Q: What does PBEsol give for monoclinic NaBS2 (space group P21/c, No. 14) (+1.5% biaxial strain in the (001) plane)?
A: The unit-cell parameter a is 7.335 Å, the b lattice parameter is 5.540 Å, the unit-cell parameter c is 10.73 Å, the calculated density is 1.613 g/cm^3, the average nearest-neighbour interatomic distance is 2.042 Å and the shortest center-to-vertex distance in the B coordination polyhedron is 1.785 Å.

Q: What does PBEsol give for KAgBr2 (space group P-3m1) (-0.75% biaxial strain in the (0001) plane)?
A: The unit-cell parameter a is 4.204 Å, the unit-cell parameter c is 7.281 Å, the calculated density is 4.572 g/cm^3, the average nearest-neighbour interatomic distance is 2.954 Å, the shortest center-to-vertex distance in the K coordination polyhedron is 3.223 Å and the distance from potassium to the furthest atom in its first coordination sphere is 3.640 Å.

Q: What does PBEsol give for cubic NaSbF6 (space group Fm-3m, No. 225)?
A: The unit-cell parameter a is 8.427 Å, the calculated density is 2.871 g/cm^3 and the average nearest-neighbour interatomic distance is 1.958 Å.
In experiments on it, a = 8.201 Å (cubic, single crystal).

Task: estimate the PBEsol result for simple cubic Si (-2% biaxial strain in the (111) plane).
Answer: unit-cell parameter a 2.517 Å, calculated density 2.933 g/cm^3, average nearest-neighbour interatomic distance 2.517 Å, shortest center-to-vertex distance in the Si coordination polyhedron 2.517 Å, distance from silicon to the furthest atom in its first coordination sphere 2.517 Å and εzz (z normal to the (111) plane) 4.068 %
Measurements on unstrained Si (phase not stated) find a density of 2.332 g/cm³ (single crystal, 77.2 K).

Q: What does PBEsol give for tetragonal VHfO4 (space group I-4m2, No. 119) (no spin)?
A: The unit-cell parameter a is 3.845 Å, the unit-cell parameter c is 9.884 Å, the calculated density is 6.670 g/cm^3 and the average nearest-neighbour interatomic distance is 1.942 Å.

Task: estimate the PBEsol result for tetragonal SnRuBa2O6 (space group P4/mmm, No. 123).
Answer: unit-cell parameter a 4.012 Å, unit-cell parameter c 8.235 Å, calculated density 7.398 g/cm^3, average nearest-neighbour interatomic distance 2.174 Å, shortest center-to-vertex distance in the Sn coordination polyhedron 2.006 Å and distance from tin to the furthest atom in its first coordination sphere 2.095 Å

Q: What does PBEsol give for Pd3Ni3GeSi2 (space group P-6) (at 4 GPa)?
A: The unit-cell parameter a is 6.111 Å, the unit-cell parameter c is 3.440 Å, the calculated density is 9.314 g/cm^3, the average nearest-neighbour interatomic distance is 2.354 Å, the shortest center-to-vertex distance in the Ni coordination polyhedron is 2.302 Å and the distance from nickel to the furthest atom in its first coordination sphere is 2.336 Å.

Q: What does PBEsol give for monoclinic AgKH2O2 (space group Pm, No. 6)?
A: The unit-cell parameter a is 3.060 Å, the b lattice parameter is 4.101 Å, the unit-cell parameter c is 6.417 Å, the calculated density is 3.833 g/cm^3, the average nearest-neighbour interatomic distance is 1.462 Å and the conventional unit cell angle β is 103.2 °.

Task: estimate the PBE result for tetragonal ordered Ga0.8Al0.2N (space group I-4m2, No. 119).
Answer: unit-cell parameter a 3.198 Å, unit-cell parameter c 22.56 Å, calculated density 5.411 g/cm^3, average nearest-neighbour interatomic distance 1.950 Å, shortest center-to-vertex distance in the N coordination polyhedron 1.913 Å and distance from nitrogen to the furthest atom in its first coordination sphere 1.973 Å

Task: estimate the PBE result for trigonal ordered W0.125Mo0.875N (space group P3m1, No. 156) (-3% biaxial strain in the (0001) plane).
Answer: unit-cell parameter a 5.572 Å, unit-cell parameter c 5.777 Å, calculated density 10.34 g/cm^3, average nearest-neighbour interatomic distance 2.136 Å, shortest center-to-vertex distance in the N coordination polyhedron 2.121 Å and distance from nitrogen to the furthest atom in its first coordination sphere 2.197 Å

Task: estimate the PBEsol result for AgBSi (space group P63/mmc).
Answer: unit-cell parameter a 3.430 Å, unit-cell parameter c 8.097 Å, calculated density 5.907 g/cm^3 and average nearest-neighbour interatomic distance 2.264 Å

Q: What does PBE give for a free-standing 2D crystal of Sn2TiSe6 (+1.5% uniaxial strain along a shortest lattice vector)?
A: The unit-cell parameter a is 3.771 Å, the b lattice parameter is 19.82 Å, the average nearest-neighbour interatomic distance is 2.656 Å, the thickness t measured between outermost atomic centres is 3.196 Å, the shortest center-to-vertex distance in the Sn coordination polyhedron is 2.709 Å and the distance from tin to the furthest atom in its first coordination sphere is 2.769 Å.

Q: What does PBE give for rhombohedral Al4C2Ge (space group R3m, No. 160) (at 8 GPa)?
A: The unit-cell parameter a is 3.162 Å, the unit-cell parameter c is 32.93 Å, the calculated density is 3.575 g/cm^3, the average nearest-neighbour interatomic distance is 2.091 Å, the shortest center-to-vertex distance in the Ge coordination polyhedron is 2.502 Å and the distance from germanium to the furthest atom in its first coordination sphere is 2.502 Å.

Q: What does PBEsol give for hexagonal Ir5La (space group P6/mmm, No. 191)?
A: The unit-cell parameter a is 5.317 Å, the unit-cell parameter c is 4.292 Å, the calculated density is 17.39 g/cm^3 and the average nearest-neighbour interatomic distance is 2.710 Å.
Measurements on it find a = 5.399, c = 4.203 Å (diffraction).

Task: estimate the PBE+D3(BJ) result for monoclinic HfSeTe (space group P2/m, No. 10).
Answer: unit-cell parameter a 6.436 Å, b lattice parameter 3.790 Å, unit-cell parameter c 6.554 Å, calculated density 8.005 g/cm^3, average nearest-neighbour interatomic distance 2.735 Å and conventional unit cell angle β 92.11 °

Q: What does PBEsol give for orthorhombic CuSr2O3 (space group Immm, No. 71)?
A: The unit-cell parameter a is 3.495 Å, the b lattice parameter is 3.916 Å, the unit-cell parameter c is 12.51 Å, the calculated density is 5.561 g/cm^3, the average nearest-neighbour interatomic distance is 2.122 Å and the shortest center-to-vertex distance in the Sr coordination polyhedron is 2.486 Å.
As measured, it has a = 12.709, b = 3.914, c = 3.499 Å (orthorhombic, linear Cu-O chains, powder X-ray diffraction, on the paper's own axes).

Q: What does PBEsol give for orthorhombic Ni2PtFe (space group Pmma, No. 51)?
A: The unit-cell parameter a is 5.235 Å, the b lattice parameter is 3.544 Å, the unit-cell parameter c is 5.158 Å, the calculated density is 12.78 g/cm^3, the average nearest-neighbour interatomic distance is 2.465 Å and the shortest center-to-vertex distance in the Fe coordination polyhedron is 2.391 Å.

Task: estimate the PBEsol result for rhombohedral PbYbS2 (space group R-3m, No. 166).
Answer: unit-cell parameter a 4.038 Å, unit-cell parameter c 20.10 Å, calculated density 7.798 g/cm^3 and average nearest-neighbour interatomic distance 2.832 Å

Q: What does PBE give for hexagonal CrNbSi (space group P-62m, No. 189) (-0.8% uniaxial strain along [11-20])?
A: The unit-cell parameter a is 6.634 Å, the unit-cell parameter c is 3.327 Å, the calculated density is 6.827 g/cm^3, the average nearest-neighbour interatomic distance is 2.476 Å, the shortest center-to-vertex distance in the Cr coordination polyhedron is 2.360 Å and the distance from chromium to the furthest atom in its first coordination sphere is 2.922 Å.
Measurements on unstrained CrNbSi (Fe2P type, P-62m) find a = 6.598, c = 3.359 Å (X-ray diffraction) and a density of 6.6 g/cm³ (direct density measurement).

Q: What does rev-vdW-DF2 give for orthorhombic BN (space group Fmm2, No. 42) (-2% uniaxial strain along [010])?
A: The unit-cell parameter a is 2.514 Å, the b lattice parameter is 6.465 Å, the unit-cell parameter c is 4.347 Å, the calculated density is 2.333 g/cm^3, the average nearest-neighbour interatomic distance is 1.450 Å and the shortest center-to-vertex distance in the N coordination polyhedron is 1.450 Å.
Measurements on unstrained BN (phase not stated) find a density of 2.2 g/cm³ (vapour-deposited, anisotropic).

Task: estimate the PBE+U result for Ba2CoGaO5 (space group Ima2).
Answer: unit-cell parameter a 17.51 Å, b lattice parameter 5.676 Å and unit-cell parameter c 5.535 Å

Q: What does PBEsol give for orthorhombic IrTaSi (space group Pnma, No. 62)?
A: The unit-cell parameter a is 6.371 Å, the b lattice parameter is 3.780 Å, the unit-cell parameter c is 7.261 Å, the calculated density is 15.24 g/cm^3 and the average nearest-neighbour interatomic distance is 2.477 Å.
Experimentally, it has a = 6.381, b = 3.787, c = 7.268 Å (diffraction, on the paper's own axes).

Task: estimate the r2SCAN result for rhombohedral Cu8Ag2TaY (space group R3m, No. 160) (+1% biaxial strain in the (0001) plane).
Answer: unit-cell parameter a 4.955 Å, unit-cell parameter c 24.01 Å, calculated density 9.697 g/cm^3, average nearest-neighbour interatomic distance 2.560 Å, shortest center-to-vertex distance in the Y coordination polyhedron 2.906 Å and distance from yttrium to the furthest atom in its first coordination sphere 3.072 Å

Task: estimate the LDA result for orthorhombic Ge3Si2C (space group Imm2, No. 44) (+1.5% uniaxial strain along [001]).
Answer: unit-cell parameter a 3.631 Å, b lattice parameter 10.87 Å, unit-cell parameter c 5.236 Å, calculated density 4.599 g/cm^3, average nearest-neighbour interatomic distance 2.074 Å and shortest center-to-vertex distance in the C coordination polyhedron 1.878 Å